Calculated properties

- orthorhombic BaGa<sub>2</sub>Al<sub>4</sub> intermetallic (space group Cmmm): DFT (LDA) V/N 20.2 A^3/atom
- monoclinic Hf<sub>2</sub>PtS<sub>3</sub>Se<sub>3</sub> (space group Cm): DFT (LDA) (remark: doubtful) directional harmonic mean hole mass ⟨1/m<sub>h</sub>*⟩⁻¹ 0.401 m_0
- NiAs-type TiSe (space group P63/mmc), Re substituting for Ti, 1 in 18: r2SCAN+SOC DOS near E<sub>F</sub> (about ±0.4 eV) 0.707 states/eV per atom
- tetragonal CaIr<sub>2</sub>Zn<sub>4</sub> intermetallic (space group I4/mmm): optPBE-vdW DOS near E<sub>F</sub> (about ±0.4 eV) 0.547 states/eV per atom
- monoclinic ThTlTe<sub>2</sub>Br(010) surface (space group P2<sub>1</sub>/m), 8.9 Å slab: DFT (PBEsol) E<sub>vac</sub> − E<sub>CBM</sub> 3.76 eV
- tetragonal Nb<sub>6</sub>WRh intermetallic (space group I4/mmm), neutral Rh on the Nb site (Rh<sub>Nb</sub>) (8-fold site), supercell of 32 atoms: hybrid DFT (HSE06) DOS near E<sub>F</sub> (about ±0.4 eV) 0.581 states/eV per atom
- tetragonal Pt<sub>2</sub>Si (platinum silicide) (space group I4/mmm): DFT (r2SCAN) cell length a 3.942 Å, cell parameter along the c axis 5.961 Å, density 14.99 g cm⁻³, mean NN distance 2.471 Å, mean separation ⟨d⟩ between platinum and its 10 closest neighbors 2.700 Å; vs measured: a = 3.93, c = 5.92 Å (ZrH2 type), density 16.268 g/cm³ (X-ray)
- tetragonal Sr<sub>2</sub>SnO<sub>4</sub> (strontium tin oxide) (space group P4<sub>2</sub>/ncm), Ru atom occupying a Sn lattice site (Ru<sub>Sn</sub>), sublattice concentration 1/4: hybrid DFT (HSE06) (remark: doubtful) calculated largest gap near E<sub>F</sub> 2.003 eV; vs measured: undoped Sr2SnO4 (Cmce): optical gap 4.6 eV (roughly, at an unstated temperature, by optical absorption)
- rhombohedral CdSnAsSb(11-20) surface (space group R3m), 4.4 Å slab: DFT (PBEsol) surface energy σ 0.41 J m-2
- tetragonal Cs<sub>2</sub>NbCl<sub>4</sub>I<sub>2</sub>(100) surface (space group I4/mmm), 15.4 Å slab: DFT (r2SCAN) DOS near E<sub>F</sub> (about ±0.2 eV) 1.132 states/eV per atom
- trigonal SnPb<sub>2</sub>P<sub>2</sub>Se<sub>6</sub> (space group P3): hybrid DFT (HSE06) (remark: doubtful: it includes the strain energy of another functional's geometry) excess enthalpy over a mechanical mixture of P-3 Sn<sub>3</sub>P<sub>2</sub>Se<sub>6</sub> and P-3 Pb<sub>3</sub>P<sub>2</sub>Se<sub>6</sub> 2.324 meV/atom
- cubic PdZn<sub>3</sub> intermetallic (space group Pm-3m), (111) facet, 4.4 Å slab: PET-OMat-S (machine-learned potential) surface energy σ 0.77 J m-2
- trirutile Ta<sub>2</sub>VO<sub>6</sub>, Mn atom occupying a vanadium lattice site (Mn<sub>V</sub>), sublattice concentration 1/4: hybrid DFT (HSE06) (remark: not the ground state; doubtful: it includes the strain energy of another functional's geometry) substitution energy E<sub>sub</sub> 1.23 eV
- tetragonal ZrNi<sub>2</sub>In<sub>5</sub> intermetallic (space group I4/mmm), (100) facet, 10.8 Å slab: DFT (PBEsol) surface energy σ 1.16 J m-2
- orthorhombic Y<sub>7</sub>Pt<sub>2</sub>Se<sub>2</sub> (yttrium platinum selenide) (space group Imm2), (010) facet, 7.5 Å slab: hybrid DFT (HSE06) work function Φ 3.53 eV
- trigonal TiNbMn<sub>4</sub> intermetallic (space group P-3m1): HISS (remark: doubtful: the cells may be in different spin or electronic states, so their differences needn't come from the stated change) DOS near E<sub>F</sub> (about ±0.4 eV) 0.619 states/eV per atom